Simulation summary

When Al1 Fe1 Ni1 Ta1 [F-43m] is calculated with GGA-PBEsol (remark: without LO-TO splitting), the maximum zone-center phonon frequency (no LO-TO splitting) is 316 cm⁻¹.

When C3 Ir2 N1 Pb4 Pt2 [Fmmm] is calculated with GGA-PBEsol (remark: without LO-TO splitting), the maximum zone-center phonon frequency (no LO-TO splitting) is 990 cm⁻¹.

We ran GGA-PBEsol on ordered Mg0.25Zn0.75O [Pmmm] (remark: without LO-TO splitting) and found that its maximum zone-center phonon frequency (no LO-TO splitting) is 504 cm⁻¹.

When Mo3 Nb5 [P4/mmm] (-2% biaxial strain in the (100) plane) is calculated with GGA-PBEsol (remark: without LO-TO splitting), the maximum zone-center phonon frequency (no LO-TO splitting) is 266 cm⁻¹.

We ran HSE06+D3 on Pt1 S6 Zr2 [P-3m1] (+3% uniaxial strain along [1-100]) (remark: without LO-TO splitting) and found that its maximum zone-center phonon frequency (no LO-TO splitting) is 364 cm⁻¹.

When Ag2P2O7 [C2/m] is calculated with HSE (remark: without LO-TO splitting), the maximum zone-center phonon frequency (no LO-TO splitting) is 1156 cm⁻¹.

We ran BEEF-vdW on strontium hexafluorogermanate [Fm-3m] (remark: without LO-TO splitting) and found that its maximum zone-center phonon frequency (no LO-TO splitting) is 612 cm⁻¹.

We ran PET-OMat-S (machine-learned potential) on Ge1 V1 Zr1 [I4/mmm] (remark: without LO-TO splitting) and found that its maximum zone-center phonon frequency (no LO-TO splitting) is 283 cm⁻¹.

When delafossite silver aluminate [R-3m] (+3% shear strain between [0001] and [11-20]) is calculated with SG4 (remark: without LO-TO splitting), the maximum zone-center phonon frequency (no LO-TO splitting) is 692 cm⁻¹. When unstrained AgAlO2 (3-layer polytype, R-3m) is measured, the highest zone-centre phonon is 711 cm⁻¹ (powder, Raman).

When α-titanium [P63/mmc] (-2.4% biaxial strain in the (10-10) plane) is calculated with PET-MAD-S 1.6 (machine-learned potential) (remark: without LO-TO splitting), the maximum zone-center phonon frequency (no LO-TO splitting) is 203 cm⁻¹.

We ran PET-OMAD-S (machine-learned potential) on Pt1 Rh2 V1 [P4/mmm] (remark: without LO-TO splitting) and found that its maximum zone-center phonon frequency (no LO-TO splitting) is 229 cm⁻¹.

We ran r²SCAN on Cl3 Na1 Ni1 [R-3] (remark: without LO-TO splitting) and found that its maximum zone-center phonon frequency (no LO-TO splitting) is 270 cm⁻¹.

When Li2ScGaTe4 [I-4] is calculated with r²SCAN (remark: without LO-TO splitting), the maximum zone-center phonon frequency (no LO-TO splitting) is 298 cm⁻¹.

We ran GGA-PBEsol on Al2 In1 P3 [P3m1] (at 2 GPa) (remark: without LO-TO splitting) and found that its maximum zone-center phonon frequency (no LO-TO splitting) is 449 cm⁻¹.

When Al1 Cu2 Pt1 [I-4m2] is calculated with r²SCAN (remark: without LO-TO splitting), the maximum zone-center phonon frequency (no LO-TO splitting) is 288 cm⁻¹.

We ran Stillinger-Weber (force field) on ordered ZnS0.5Te0.5 [P3m1] (+2% uniaxial strain along [11-20]) (remark: without LO-TO splitting) and found that its maximum zone-center phonon frequency (no LO-TO splitting) is 440 cm⁻¹.

We ran PET-OMAD-S (machine-learned potential) on CZTSe [I-42m] (-0.8% uniaxial strain along [110]) (remark: without LO-TO splitting) and found that its maximum zone-center phonon frequency (no LO-TO splitting) is 223 cm⁻¹. When unstrained Cu2ZnSnSe4 (I-4) is measured, the highest zone-centre phonon is 236 cm⁻¹ (powder, Raman).

We ran GGA-PBEsol on Ga1 Hf1 Mg1 Zn1 [Pmmm] (remark: without LO-TO splitting) and found that its maximum zone-center phonon frequency (no LO-TO splitting) is 296 cm⁻¹.

We ran r²SCAN on Ag2MnPbS4 [I-42m] (remark: without LO-TO splitting) and found that its maximum zone-center phonon frequency (no LO-TO splitting) is 320 cm⁻¹.

We ran HSE on Ba2 O4 V1 [I4/mmm] (+3% biaxial strain in the (100) plane) (remark: without LO-TO splitting) and found that its maximum zone-center phonon frequency (no LO-TO splitting) is 574 cm⁻¹.

When As5 In6 N1 [P31m] is calculated with GGA-PBEsol (remark: without LO-TO splitting), the maximum zone-center phonon frequency (no LO-TO splitting) is 480 cm⁻¹.

We ran SevenNet-l3i5 (machine-learned potential) on B1 Br2 Mg2 O3 Rb1 [R32] (remark: without LO-TO splitting) and found that its maximum zone-center phonon frequency (no LO-TO splitting) is 1208 cm⁻¹.

When CsRbTe [P4/nmm] (+3% biaxial strain in the (001) plane) is calculated with GGA-PBEsol (remark: without LO-TO splitting), the maximum zone-center phonon frequency (no LO-TO splitting) is 78 cm⁻¹.

We ran r²SCAN on KIrS2 [R3m] (+1.5% uniaxial strain along [0001]) (remark: without LO-TO splitting) and found that its maximum zone-center phonon frequency (no LO-TO splitting) is 346 cm⁻¹.

We ran GGA-PBEsol on Mg4As2O [I4/mmm] (remark: without LO-TO splitting) and found that its maximum zone-center phonon frequency (no LO-TO splitting) is 513 cm⁻¹.

When Ba1 Cd2 [P6/mmm] is calculated with GGA-PBEsol (remark: without LO-TO splitting), the maximum zone-center phonon frequency (no LO-TO splitting) is 109 cm⁻¹.

We ran GGA-PBEsol on Sc2SiAl [Pmma] (remark: without LO-TO splitting) and found that its maximum zone-center phonon frequency (no LO-TO splitting) is 342 cm⁻¹.

We ran GGA-PBEsol on In2Ga2AsSb3 [Pmm2] (+2% biaxial strain in the (100) plane, other dimensions held) (remark: without LO-TO splitting) and found that its maximum zone-center phonon frequency (no LO-TO splitting) is 211 cm⁻¹.

We ran HSE on Cd2 Mg1 Pb1 S1 Se3 [Pm] (remark: without LO-TO splitting) and found that its maximum zone-center phonon frequency (no LO-TO splitting) is 346 cm⁻¹.

When CaIr2O6 [P-31m] is calculated with HSE (remark: doubtful: the result may have an error that comes from the set-up or the analysis; without LO-TO splitting), the maximum zone-center phonon frequency (no LO-TO splitting) is 994 cm⁻¹.

We ran PET-OMAD-S+D3(BJ) (machine-learned potential) on Al6 As3 P2 Sb1 [P-4m2] (remark: without LO-TO splitting) and found that its maximum zone-center phonon frequency (no LO-TO splitting) is 446 cm⁻¹.

We ran DFT-LDA on Ga1 Li2 [Cmcm] (+2% uniaxial strain along [010]) (remark: without LO-TO splitting) and found that its maximum zone-center phonon frequency (no LO-TO splitting) is 445 cm⁻¹.